Within MACE-MPA-0 (machine-learned potential), ScTa intermetallic [P4/mmm] (remark: without LO-TO splitting) is found to have a highest zone-center phonon frequency of 81 cm⁻¹. ScB3N4 [Pmm2] (on the lattice of AlB3N4) was studied in PBE+D3(BJ), where its mean distance to the nearest neighbour equals 1.490 Å and its mean distance from the Sc site to its 3 nearest neighbours equals 1.758 Å. Li3Gd2Os intermetallic [P63/mmc] was studied in PBE+U, where its lattice constant a equals 5.195 Å and its lattice constant c equals 10.22 Å. Within PW91, CsCl-type nickel monoaluminide is found to have a density of states within about 0.2 eV of the Fermi level of 0.423 states/eV per atom and a mean Fermi velocity of 6.946 10⁵ m/s. A 2D sheet of Sn2Ge2SSe3 (+0.5% biaxial strain in its plane) was studied in HSEsol (remark: doubtful), where its electron affinity equals 3.17 eV. Within DFT (PBE), MnFeCo2Pt2Ni2 [P4/mmm] (+2.4% biaxial strain in the (001) plane, other dimensions held) is found to have a net magnetic moment of 1.44 μB per atom. Ge2As2O5 [P-3m1] was studied in rev-vdW-DF2, where its formation energy equals -0.82 eV per atom. Within DFT (PBEsol), Li3NbO8 (lithium niobium oxide) [I-42m] is found to have a lowest optical phonon at the zone centre (negative if imaginary) of -57.86 cm⁻¹, a mean electronic relative permittivity of 3.224, a long-wavelength refractive index (mean over directions) of 1.796 and a birefringence (extraordinary less ordinary index) of 0.028. Within DFT (PBEsol), HgBe7Te8 [Pm] is found to have a volume of 23.5 Å³ per atom. BaPtPb intermetallic [P-6m2] was studied in DFT (PBEsol), where its density equals 10.13 g/cm³, its mean distance to the nearest neighbour equals 3.022 Å, its lattice constant a equals 4.775 Å, its lattice constant c equals 4.478 Å and its mean distance from the Pb site to its 3 nearest neighbours equals 2.757 Å. KLaTi2O6 (potassium lanthanum titanium oxide) [P4/mmm] (+2% biaxial strain in the (001) plane) was studied in DFT (r2SCAN) (remark: doubtful), where its hole mass (harmonic mean over directions) equals 1.194 m_e. A sheet of SnSb2S2Te2 was studied in HSE06@PBE, where its theoretical smallest direct gap equals 0.599 eV. Experiment gives Ga0.8In0.2As (alloy, F-43m) a band gap of 1.13 eV (film, 300 K, direct, epitaxial single crystal on (100) GaAs, n = 1e17 to 1e18 cm-3, electroreflectance). Within hybrid DFT (HSE06), InGa4As5 (indium gallium arsenide) [Imm2] (-1% biaxial strain in the (001) plane) is found to have a theoretical band gap of 0.79 eV. vacancy-ordered double perovskite cesium tellurium chloride [Fm-3m] (at 1 GPa) was studied in DFT (PBE), where its theoretical smallest direct gap equals 2.652 eV. In the lab, MnSi (P213) shows a volume of 11.82 Å³/atom (diffraction). Within PET-OMat-S (machine-learned potential), B20 manganese monosilicide is found to have a volume of 11.6 Å³ per atom. BaAl2HfO6 (barium aluminum hafnium oxide) [R32] was studied in revPBE, where its theoretical band gap equals 3.22 eV. When unstrained RbCl (NaCl type, Fm-3m) is measured, the band gap is 8.2 eV. rubidium chloride [Pm-3m] (+1% biaxial strain in the (111) plane) was studied in hybrid DFT (HSE06), where its theoretical band gap equals 6.03 eV. Cd2SSe [P3m1] (-4.5% biaxial strain in the (0001) plane) was studied in MACE-MPA-0 (machine-learned potential), where its volume equals 26.7 Å³ per atom. When unstrained SnO2 (rutile, P42/mnm) is measured, the highest zone-centre phonon is 782 cm⁻¹ (single crystal, B2g). Within MACE-MPA-0+D3(BJ) (machine-learned potential), tetragonal rutile tin dioxide (+2.25% shear strain between [100] and [001]) (remark: without LO-TO splitting) is found to have a highest zone-center phonon frequency of 727 cm⁻¹. Within DFT (PBE), Y4PTe3 [Pm-3m] is found to have a formation energy of -1.34 eV per atom. Sr2TiSnO6 (strontium titanium tin oxide) [Amm2] (on the lattice of Ba2TiSnO6) was studied in DFT (PBEsol), where its theoretical smallest direct gap equals 2.949 eV. Within DFT (PBE), TaW intermetallic [Cmmm] is found to have a density of 17.79 g/cm³, a mean distance to the nearest neighbour of 2.792 Å, a lattice constant a of 3.241 Å, a lattice constant b of 4.621 Å, a lattice constant c of 4.547 Å and a mean distance from the W site to its 8 nearest neighbours of 2.807 Å. Hf2TiSiO8 [I-4m2] (+1.2% uniaxial strain along [110]) was studied in HSE03, where its theoretical smallest direct gap equals 5.269 eV. O3-NaTiO2 [R-3m] was studied in DFT (PBEsol) (remark: without LO-TO splitting), where its highest zone-center phonon frequency equals 595 cm⁻¹. A 2D sheet of tin disulfide (+3% biaxial strain in its plane) was studied in DFT (LDA), where its theoretical smallest direct gap equals 1.736 eV. Co5Rh intermetallic [Pmm2] was studied in DFT (PBE), where its density of states within about 0.4 eV of the Fermi level equals 1.076 states/eV per atom, its spin polarisation near the Fermi level equals -41.37 %, its shear modulus (Hill average) equals 101.9 GPa, its Young's modulus (Hill average) equals 263.2 GPa and its largest spin moment on one atom equals 1.859 μB. Ge3HfO8 [Immm] (+1.5% uniaxial strain along [010]) was studied in PET-MAD-S 1.6 (machine-learned potential), where its energy relative to the unstrained cell equals 2.598 meV/atom and its uniaxial stress, positive in tension equals 5.305 GPa. Within DFT (LDA), NbAg3 intermetallic [Pm-3m] (on the lattice of VAg3) is found to have a theoretical band gap of 0.00 eV. Within DFT (r2SCAN), GeSi2C3 [P63mc] is found to have a volume of 10.8 Å³ per atom. Ga3ScO6 (gallium scandium oxide) [Cm] (-3.6% biaxial strain in the (001) plane) was studied in DFT (PBE), where its hole mass (harmonic mean over directions) equals 3.201 m_e, its energy relative to the unstrained cell equals 26.63 meV/atom and its mean in-plane stress, positive in tension equals -10.07 GPa. As measured, Ag (Fm-3m) has a transverse speed of sound of 1.59 km/s (293 K, isotropic solid) and a Debye temperature of 225 K (compiled low-temperature limit). silver was studied in DFT (r2SCAN), where its transverse speed of sound in a polycrystal equals 1.728 km/s and its elastic Debye temperature equals 224.1 K. W2MoCrC4 (tungsten molybdenum chromium carbide) [Cm] was studied in DFT (r2SCAN), where its density of states within about 0.4 eV of the Fermi level equals 0.226 states/eV per atom and its energy relative to the Pmm2 order with 44% unlike pairs equals -3.800 meV/atom.